Task: estimate the r²SCAN result for Ba2TiOF6 in Cc.
Answer: V/N 15.4 Å^3/atom
Experiment gives it a volume of 15.49 Å³/atom (diffraction).